MACE-MPA-0 (machine-learned potential) predicts that orthorhombic ordered W0.5Mo0.5N (Pmm2, orthorhombic) has an incompressibility of 439 GPa.

DFT (PBE) predicts that CsCl-type TiRu (remark: without LO-TO splitting) has a highest-frequency Γ mode without LO–TO splitting of 218 cm^-1.

DFT (PBEsol) gives hexagonal MoP a volume per atom of 14.1 Å³/atom. As measured, it has a volume of 14.35 Å³/atom (diffraction).

DFT (PBE) gives orthorhombic O2 S1 Zn3 (Imm2, orthorhombic) (external pressure of 3 GPa) an electron band mass of 0.13 m₀.

HSE06 hybrid DFT gives trigonal ordered Hf0.5Zr0.5S0.5Se1.5 (P3m1, trigonal) (+1.5% (0001) biaxial strain, out-of-plane dimension fixed) a theoretical lowest direct band-gap energy E_dir of 1.730 eV.

r2SCAN meta-GGA predicts that marcasite-type OsAs2 has a volume per atom of 17.1 Å³/atom. Experimentally, it has a volume of 16.82 Å³/atom (diffraction).

PBE+D3(BJ) gives trigonal ordered Sb2Se0.75Te0.25 (P3m1, trigonal) (in the Bi8Se3Te lattice) (remark: doubtful) a DOS near EF (about ±0.4 eV) of 0.468 states/eV per atom.

WC predicts that orthorhombic ordered W0.5Mo0.5O3 (Pmm2, orthorhombic) (remark: doubtful: the gap is so narrow that the bands may be crossed or inverted) has a theoretical band gap Eg of 0.10 eV.

rev-vdW-DF2 predicts that LaZn3Si2 (P6/mmm) (started as P63/m) has a theoretical band gap Eg of 0.00 eV.

PW91 gives orthorhombic Fe1 Na2 O3 (Cmc21, orthorhombic) (+1% (001) biaxial strain, out-of-plane dimension fixed) a magnetic moment per atom of 0.00 μB/atom.

DFT (PBEsol) predicts that cubic Fe4 N1 (Pm-3m, cubic) (uniaxially strained by -0.5% along [001]) has a theoretical band gap Eg of 0.00 eV.

DFT (PBE) predicts that orthorhombic Al5 Co3 Lu2 (Ibam, orthorhombic) has a cell parameter a of 9.487 Å, a unit-cell parameter b of 12.50 Å and a lattice parameter c of 5.407 Å.

SevenNet-0 (machine-learned potential) gives tetragonal Ag1 Mn6 N2 Zn1 (P4/mmm, tetragonal) a volume per atom of 12.0 Å³/atom.

DFT (PBE) gives rhombohedral Br1 I1 Ni1 (R3m, rhombohedral) (remark: doubtful: it includes the strain energy of another functional's geometry) an E_f of -0.41 eV atom⁻¹.

DFT (PBEsol) gives orthorhombic C1 Ge2 Si2 Sn1 (Imm2, orthorhombic) a volume per atom of 19.0 Å³/atom.

r²SCAN+D3(BJ)-ATM predicts that Mg2CdZn2Te5 (Imm2) has an electron band mass of 0.15 m₀.

DFT (PBEsol) predicts that rhombohedral Fe1 Mn1 O6 P2 (R3, rhombohedral) (-1.5% isotropic strain within the (0001) plane) has a magnetic moment per atom of 0.10 μB/atom.

vdW-DF-cx predicts that rhombohedral Al4 C2 Sn1 (R3m, rhombohedral) has a volume per atom of 15.7 Å³/atom.

r2SCAN meta-GGA gives hexagonal ReB2 (under uniaxial strain of +2% in the [1-100] direction, other dimensions fixed) a lowest ω_opt(Γ) (< 0 if imaginary) of 148.4 cm^-1.

SevenNet-l3i5 (machine-learned potential) gives monoclinic As2 Nb1 P1 Ta2 (Pm, monoclinic) (remark: without LO-TO splitting) a highest-frequency Γ mode without LO–TO splitting of 317 cm^-1.

DFT-LDA predicts that AgCuH2O2 (P-4m2) has a DOS near EF (about ±0.2 eV) of 0.178 states/eV per atom.

PET-OMat-S (machine-learned potential) gives cubic Pt1 Ti2 V1 (Fm-3m, cubic) an E_f of -0.51 eV atom⁻¹.

DFT (PBEsol) predicts that trigonal Hf2 N3 Ti1 (P-3m1, trigonal) has a DOS near EF (about ±0.2 eV) of 0.352 states/eV per atom.

DFT (PBE) predicts that rhombohedral C2 Hf1 N3 Zr4 (R3m, rhombohedral) (external pressure of 8 GPa) has a DOS near EF (about ±0.2 eV) of 0.234 states/eV per atom.